With GFN1-xTB (tight binding), we obtain for β-CuCl (+1.5% biaxial strain in the (0001) plane) a cell volume per atom of 21.2 Å³/atom. When unstrained CuCl (P63mc) is measured, the volume is 21.25 Å³/atom (diffraction).
Calculations on Pt with rev-vdW-DF2 yield a cell volume per atom of 15.5 Å³/atom. Experiment gives it a volume of 15.08 Å³/atom (diffraction).
Calculations on PtSi (space group P2₁3) with GGA-PBE yield a cell volume per atom of 15.2 Å³/atom. In experiments on PtSi (Pnma), the volume is 14.95 Å³/atom (diffraction).
Calculations on Pt2Ni2GeSi3 (space group Pm) (-2% biaxial strain in the (010) plane) with PET-OMat-S (machine-learned potential) yield a cell volume per atom of 13.9 Å³/atom.
Calculations on ordered Si₂.₇₅Ge₀.₂₅N₄ (space group P1) (-2% uniaxial strain along [001]) with SevenNet-l3i5+D3(BJ) (machine-learned potential) yield a cell volume per atom of 10.5 Å³/atom.
Calculations on ordered CdSe₀.₃₇₅Te₀.₆₂₅ (space group Pm) (Pm order with 33% unlike pairs) with MACE-MPA-0 (machine-learned potential) yield a cell volume per atom of 34.3 Å³/atom.
Calculations on PbSi₃Ge₄ (space group P4̄m2) with GFN1-xTB (tight binding) yield a cell volume per atom of 25.1 Å³/atom.
Calculations on NbMo₃N₄ (space group P6̄m2) (+1% biaxial strain in the (0001) plane) with PET-OMat-S (machine-learned potential) yield a cell volume per atom of 10.5 Å³/atom.